First-principles data

Task: estimate the r2SCAN+D3(BJ) result for a sheet of MoSTe (R3m) (1 layer) (remark: doubtful).
Answer: ionization potential 6.1 eV

Task: estimate the PBE result for FeCoNi (010) (Imm2, no. 44) (3.5 Å film).
Answer: density of states within about 0.2 eV of the Fermi level 1.533 states/eV per atom, spin polarisation near the Fermi level -79.89 % and largest spin moment on one atom 2.899 μB

Task: estimate the LDA result for the (110) surface of VCo2Sn (Fm-3m) (4.2 Å film).
Answer: work function 4.9 eV

Q: What does PET-OMat-S+D3(BJ) (machine-learned potential) give for Cd6S3Te2Se (P31m, no. 157)?
A: The transverse speed of sound in a polycrystal is 1.493 km/s and the elastic Debye temperature is 164.0 K.

Q: What does PBE+D3 give for a sheet of Sn4Se3S5 (Cm) (1 layer) (remark: doubtful: it includes the strain energy of another functional's geometry)?
A: The formation energy is -0.3 eV per atom.

Task: estimate the PBE result for the neutral point defect V_Al (site 3 of 4) in Ti3Al5 (Pmmm, no. 47) (32-atom cell, Al-rich) (remark: doubtful: it includes the strain energy of another functional's geometry).
Answer: formation energy 1.7 eV

Task: estimate the optB88-vdW result for a free-standing 2D crystal of TiSnS2Se2 (C2/m, no. 12) (2 layers).
Answer: work function 6.1 eV

Task: estimate the PBEsol result for the neutral point defect V_Cd (site 2 of 3) in Cd3Zn3S5Se (P3m1, no. 156) (36-atom cell) (remark: doubtful: the moment doesn't fit the electron count, so bands are partly filled on this k-mesh).
Answer: net spin moment of the cell 0.587 μB and largest spin moment on one atom 0.077 μB

Q: What does PBE give for ZrTiN2 (10-10) (R-3m, no. 166) (5.3 Å film)?
A: The work function is 3.3 eV.

Task: estimate the PBE result for SnSiO4 (C2221, no. 20).
Answer: density 3.333 g/cm³, mean distance to the nearest neighbour 1.692 Å, lattice constant a 7.442 Å, lattice constant b 7.450 Å, lattice constant c 7.577 Å and mean distance from Sn to its 4 nearest neighbours 1.955 Å

Q: What does PBE give for the point defect C_N (site 2 of 6) in InGaN2 (P3m1, no. 156) (1 in 18) (remark: doubtful: the moment doesn't fit the electron count, so bands are partly filled on this k-mesh)?
A: The net spin moment of the cell is 0.751 μB and the largest spin moment on one atom is 0.181 μB.

Q: What does PBE+D3 give for C substituting for N in willemite-II Si3N4 (I-43d) (1 in 16) (remark: doubtful: it includes the strain energy of another functional's geometry)?
A: The substitution energy is 3.0 eV.

Task: estimate the PBE0@PBE result for a sheet of Bi2Te3 (R-3m) (3 layers).
Answer: ionization potential 5.3 eV
Experimentally, Bi2Te3 (R-3m) has an ionisation energy of 5.3 eV (photoemission threshold).

Task: estimate the PBE result for Cr substituting for W (next to 4 Mo and 4 W) in W3Mo4 (R3m) (1 in 12) (remark: doubtful: it includes the strain energy of another functional's geometry).
Answer: substitution energy 0.3 eV

Q: What does revTPSS give for the point defect P_Si (next to 4 C) in GeSi3C3Sn (Cm, no. 8) (16.7% P)?
A: The density of states within about 0.4 eV of the Fermi level is 0.175 states/eV per atom.

Task: estimate the optB86b-vdW result for a free-standing 2D crystal of 1T-titanium diselenide (3 layers).
Answer: work function 5.5 eV

Task: estimate the PBEsol result for the neutral point defect Mg_Cd in a sheet of MgCdI4 (36-atom cell).
Answer: height between the outermost atoms 3.384 Å, mean outward shift of the defect site's first shell of neighbours -0.051 Å and largest shift of a host atom 0.056 Å

Task: estimate the PBEsol result for a (001)-oriented slab of In (indium) (about 9 Å thick, with Au for the outermost In).
Answer: work function 4.6 eV

Q: What does PBE give for the (010) surface of ZnWO4 (P2/c) (5.8 Å film)?
A: The ionization potential is 7.4 eV.

Task: estimate the r2SCAN result for Ti2CoCu (010) (P21/m, no. 11) (6.0 Å film) (remark: doubtful: it includes the strain energy of another functional's geometry).
Answer: surface energy 1.8 J/m²

Q: What does PBE give for the (10-10) surface plane of Nb2C (diniobium carbide) (P-3m1, no. 164) (5.4 Å film)?
A: The mean distance to the nearest neighbour is 2.129 Å, the distance between the film's outermost nuclei is 4.000 Å and the shortest distance between two atoms is 2.099 Å.

Q: What does RPBE give for the point defect Br_Te in InTe (indium monotelluride) (Fm-3m, no. 225) (1 in 16)?
A: The density of states within about 0.4 eV of the Fermi level is 0.470 states/eV per atom.

Task: estimate the MACE-MPA-0 (machine-learned potential) result for CoFe (C2/m, no. 12).
Answer: volume 12 Å³ per atom
When CoFe (Pm-3m) is measured, the volume is 11.66 Å³/atom (diffraction).

Task: estimate the PET-OMat-S (machine-learned potential) result for trirutile cobalt tantalate (001) (4.5 Å film).
Answer: surface energy 2.5 J/m²

Q: What does HSE06@PBE give for Pb3S2Se (Imm2, no. 44)?
A: The theoretical band gap is 0.8 eV.

Task: estimate the PBE result for rock-salt zirconium nitride (001) (Fm-3m, no. 225) (20.5 Å film).
Answer: work function 2.2 eV
Experimentally, ZrN (Fm-3m) has a work function of 3.9 eV.

Task: estimate the PBE+D3(BJ) result for a sheet of GeSSe (P3m1) (2 layers).
Answer: mean distance to the nearest neighbour 2.478 Å, height between the outermost atoms 8.754 Å and mean spacing of the layers 5.847 Å

Task: estimate the LDA result for Nb6PtAu (Pm-3, no. 200).
Answer: formation energy -0.3 eV per atom

Q: What does HSE06@PBE give for SiGe (100) (Pmma, no. 51) (7.9 Å film, hydrogen-capped)?
A: The electron affinity is 3.1 eV.

Task: estimate the r2SCAN result for the point defect W_Ta in TaTi3Si4 (Pmmm, no. 47) (1 in 4).
Answer: substitution energy 0.7 eV

Task: estimate the PBEsol result for Cd2ZnS2Se (Imm2, no. 44).
Answer: theoretical band gap 1.0 eV

Q: What does PBE+D3(BJ) give for a free-standing 2D crystal of YCBr (C2/m, no. 12) (1 layer)?
A: The mean distance to the nearest neighbour is 2.176 Å, the height between the outermost atoms is 6.696 Å, the lattice constant a is 3.756 Å and the lattice constant b is 6.908 Å.